Simulation summary

Os2Si3 in Pbcn by DFT-PBEsol → formation energy -0.5 eV/atom [measured: formation enthalpy = -49.5 kcal/mol (298 K)]
Tb<sub>2</sub>Ba<sub>3</sub>P<sub>4</sub>S<sub>16</sub> in No. 60 by revPBE+D3 → formation energy -1.3 eV/atom
Mg<sub>3</sub>B<sub>2</sub>O<sub>6</sub> in No. 58 by RPBE → formation energy -2.5 eV/atom
FeCuSe<sub>2</sub> in No. 111 by PBE+D3 (remark: D3 may have made this false) → formation energy -0.2 eV/atom
AlCaSiN<sub>3</sub> in No. 9 by DFT-HSE06 → formation energy -1.4 eV/atom
Na3Si17 in Fd-3m by r²SCAN+D4 → formation energy 0.0 eV/atom
MoPt in Pmma by MS2 → formation energy -0.4 eV/atom
ThOTe in No. 129 by SCAN → formation energy -2.8 eV/atom
D024 ZrPd3 in P63/mmc by DFT-HSE06 → formation energy -1.0 eV/atom [measured: formation enthalpy = -338 kJ/mol]
Rb<sub>2</sub>Zn<sub>3</sub>Se<sub>4</sub>O<sub>12</sub> in No. 14 by LAK → formation energy -1.4 eV/atom
SnNb<sub>2</sub>C MAX phase by optB88-vdW → formation energy -0.5 eV/atom
marcasite FeTe2 in Pnnm by PBE0 → formation energy 0.0 eV/atom [measured: formation enthalpy = -17.3 kcal/mol (ε, 298 K)]
C54 TiSi2 in Fddd by MS2 → formation energy -0.4 eV/atom [measured: formation enthalpy = -171 kJ/mol (solute-solvent drop calorimetry)]
scheelite-type WEuO<sub>4</sub> by r²SCAN+D3 (remark: D3 may have made this false) → formation energy -2.9 eV/atom
L12 Fe3Pt in Pm-3m by AM05 → formation energy 0.0 eV/atom
CaC<sub>2</sub> in No. 139 by BEEF-vdW → formation energy -0.1 eV/atom [measured: formation enthalpy = -59.8 kJ/mol (C11, 298 K)]
marcasite-type RuAs<sub>2</sub> in No. 58 by BLYP → formation energy -0.2 eV/atom
LuN in Fm-3m by r²SCANh → formation energy -2.1 eV/atom [measured: formation enthalpy = -339 kJ/mol (rock salt)]
α-BeH<sub>2</sub> in No. 72 by DFT-r2SCAN → formation energy -0.1 eV/atom [measured: BeH2 (phase not stated): formation enthalpy = -4.55 kcal/mol (298 K)]
W<sub>18</sub>O<sub>49</sub> in No. 10 by DFT-PBEsol → formation energy -2.2 eV/atom [measured: formation enthalpy = -13800 kJ/mol, or -2.13 eV/atom (monoclinic)]
NaBO<sub>2</sub> in No. 167 by vdW-DF2 → formation energy -2.5 eV/atom [measured: formation enthalpy = -977 kJ/mol (298 K)]
hexagonal TaSi<sub>2</sub> by vdW-DF2 → formation energy -0.1 eV/atom [measured: formation enthalpy = -27.9 kcal/mol (298 K)]
antifluorite Be<sub>2</sub>B in No. 225 by DFT-r2SCAN → formation energy 0.1 eV/atom [measured: formation enthalpy = -16.7 kcal/mol (298 K)]
EuO in Fm-3m by LAK → formation energy -2.9 eV/atom [measured: formation enthalpy = -141.3 kcal/mol (oxygen bomb calorimetry)]
KSb in P21/c by BEEF-vdW → formation energy -0.5 eV/atom [measured: formation enthalpy = -82.42 kJ/mol (298.15 K, National Bureau of Standards selected value)]
zinc-blende BN by r²SCAN+rVV10 → formation energy -1.4 eV/atom [measured: formation enthalpy = -266.9 kJ/mol (powder, 298.15 K, fluorine bomb calorimetry)]
FeKO<sub>2</sub> in No. 61 by DFT (LDA) → formation energy -1.7 eV/atom [measured: formation enthalpy = -691 kJ/mol (298 K, thermochemical tables)]
AsSeI in P21/c by LAK → formation energy -0.2 eV/atom
AuLaSb<sub>2</sub> in No. 129 by r²SCANh → formation energy -0.9 eV/atom
cubic PrH<sub>2</sub> by SCAN → formation energy -0.7 eV/atom [measured: formation enthalpy = -200 kJ/mol (single crystal, 298 K)]
WCl4 in C2/m by revPBE → formation energy -0.8 eV/atom [measured: formation enthalpy = -106 kcal/mol (298 K)]
Ni<sub>12</sub>Yb<sub>2</sub>P<sub>7</sub> in No. 174 by r²SCAN+D3 → formation energy -0.8 eV/atom